First-principles data

Formula  Space group  Case  Method  Remark  Result  observed
ordered Na1.5Li0.5Se  #115  -  SevenNet-l3i5+D3(BJ) (machine-learned potential)  -  lowest optical-branch frequency at the BZ center (negative for an imaginary mode) 83.22 1/cm  -
ZrSe2Br2  #12  -  MS-PBEl  -  hole effective mass mh* harmonically averaged over directions 2.162 m₀  -
ordered In0.8Al0.2N  #160  uniaxial [1-100] strain of -4.5%  PET-OMat-S (machine-learned potential)  -  lowest optical-branch frequency at the BZ center (negative for an imaginary mode) 51.67 1/cm  -
V2O5  #2  -  PET-OMAD-S+D3(BJ) (machine-learned potential)  -  V/N 12.4 Å³/atom  V2O5 (Pmmn): volume 12.65 Å³/atom (diffraction)
PdMoTi  #129  with the lattice vectors of VMoPd  r2SCAN  -  DOS within ~0.2 eV of EF 0.596 states/eV per atom  -
As3PTe6  #8  -  r²SCAN+D3(BJ)  doubtful  hole effective mass mh* harmonically averaged over directions 0.160 m₀  -
MoRuAl  I4mm  -  LDA  -  V/N 13.7 Å³/atom  -
Ga4CdP4Se  #160  -  optB88-vdW  -  calculated lowest direct band-gap energy E_dir 1.087 eV  -